Computed values

* ordered Ga<sub>0.6</sub>Al<sub>0.4</sub>P(100) (space group Imm2, no. 44), 7.7 Å thick film: HISS EA 3.99 eV
* AgCd<sub>2</sub>GaSe<sub>4</sub> (space group I-42m, no. 121), Ge at the Ga position, 1 of 5 replaced: HSE (remark: doubtful: it includes the strain energy of another functional's geometry) ΔE<sub>sub</sub> 1.90 eV
* Sc<sub>2</sub>Sb, (101) surface slab, ≈7-Å-thick layer: v2-sregTM calculated bandgap 0.00 eV
* Pd<sub>2</sub>CuAl<sub>3</sub>(11-20) (space group P-3m1, no. 164), 6.4 Å thick film: r²SCAN DOS within ~0.2 eV of E<sub>F</sub> 0.374 states/eV per atom
* ScPd5S (space group P4/mmm), neutral Pd vacancy (11-fold site), 28-atom cell: HSE12 DOS within ~0.4 eV of E<sub>F</sub> 0.264 states/eV per atom
* ZnIn2GeN4 (space group I-42m), (100) surface, 4.8 Å film: GGA-PBEsol workfunction 5.83 eV
* Ta<sub>7</sub>Se<sub>12</sub> (space group C2/m, no. 12), ultrathin sheet, layer count 2: rVV10 energy of cleavage 0.50 J m-2
* Sc<sub>2</sub>S<sub>3</sub> (scandium(III) sulfide) (space group R-3c, no. 167), (10-10) surface, 7.4 Å thick film: r²SCAN+rVV10 E<sub>vac</sub> − E<sub>VBM</sub> 6.60 eV
* YScCS(11-20) (space group R3m, no. 160), 3.6 Å thick film: r²SCAN calculated E<sub>g</sub> (direct) 1.759 eV
* CaPtAl(010) (space group Pbcm, no. 57), 7.5 Å thick film: r²SCAN average nearest-neighbor distance ⟨d<sub>NN</sub>⟩ 2.623 angstrom, slab thickness between the outermost nuclei 6.540 angstrom, shortest interatomic distance d<sub>min</sub> 2.423 angstrom
* Nb<sub>3</sub>W<sub>4</sub>(0001) (space group R-3m, no. 166), 12.9 Å thick film: mBEEF workfunction 3.51 eV
* Sr<sub>2</sub>AgAl (space group P2<sub>1</sub>/m, no. 11): GGA-PBEsol lowest optical phonon frequency at Γ (imaginary shown as negative) 56.05 1/cm
* Hf<sub>2</sub>TiGe<sub>2</sub> (space group P4/mbm, no. 127): SevenNet-l3i5 (machine-learned potential) shear modulus (VRH average) 51.90 GPa, VRH Young's modulus 137.7 GPa, second-order elastic constant C<sub>11</sub> 194.6 GPa, second-order elastic constant C<sub>12</sub> 103.0 GPa, second-order elastic constant C<sub>13</sub> 102.4 GPa, second-order elastic constant C<sub>33</sub> 186.5 GPa
* Ga3Al3N4P2 (space group P3m1), As substituting for N (site 3 of 4), 1 in 12: LDA DOS within ~0.4 eV of E<sub>F</sub> 0.045 states/eV per atom
* Ti<sub>4</sub>VGe<sub>3</sub> (space group I4/mcm, no. 140): GGA-PBEsol second-order elastic constant C<sub>33</sub> 277.9 GPa, second-order elastic constant C<sub>44</sub> 57.25 GPa, Poisson's ratio (Hill) 0.270, v<sub>L</sub> (polycrystal) 6.471 km s⁻¹, S-wave velocity of the polycrystalline material 3.631 km s⁻¹, elastic-constant Debye temperature T<sub>D</sub> 487.6 K
* A15 triniobium tin, Co at the Sn position, 1 of 8 replaced: SevenNet-0 (machine-learned potential) ΔE<sub>sub</sub> 1.11 eV
* monoclinic wolframite scandium niobate, Sn at the Nb position, 1 of 8 replaced: HSE calculated largest gap near E<sub>F</sub> 4.345 eV, calculated gap between the highest occupied and lowest unoccupied levels 0.253 eV, total spin moment m<sub>s</sub> of the cell 1 μB, highest spin moment of any atom 0.362 μB [measured: undoped ScNbO4 (monoclinic wolframite-type, P2/c): band gap 4.8 eV (powder, UV-vis diffuse reflectance)]
* RbCdInCl6 (space group P312), (11-20) surface, 10.0 Å film: PET-OMAD-S+D3(BJ) (machine-learned potential) specific surface energy 0.31 J m-2
* RbFeSe<sub>2</sub> (space group C2/c, no. 15), neutral missing Fe atom, 32-site supercell, all Δμ = 0 relative to the elemental phases: LDA (remark: doubtful: it includes the strain energy of another functional's geometry) formation energy E<sub>f</sub> 2.45 eV
* LaMn<sub>2</sub>BSi<sub>2</sub> (space group P4/mmm, no. 123), C at the B position, 1 of 4 replaced: GGA-PBEsol ΔE<sub>sub</sub> 0.24 eV
* CaNbIr<sub>2</sub>Al(100) (space group I-4m2, no. 119), 8.3 Å thick film: GGA-PBEsol workfunction 3.88 eV
* Ga<sub>6</sub>N<sub>2</sub>PAs<sub>3</sub> (space group P1, no. 1), S at the N position (site 2 of 2), 1 of 4 replaced: HSE ΔE<sub>sub</sub> -1.08 eV
* ordered InP<sub>0.4</sub>As<sub>0.4</sub>Sb<sub>0.2</sub>(010) (space group Cm, no. 8), 4.3 Å thick film: MACE-MPA-0 (machine-learned potential) specific surface energy 0.40 J m-2
* HfAuZn<sub>4</sub>(11-20) (space group P6/mmm, no. 191), 8.6 Å thick film: MS0 DOS within ~0.2 eV of E<sub>F</sub> 0.455 states/eV per atom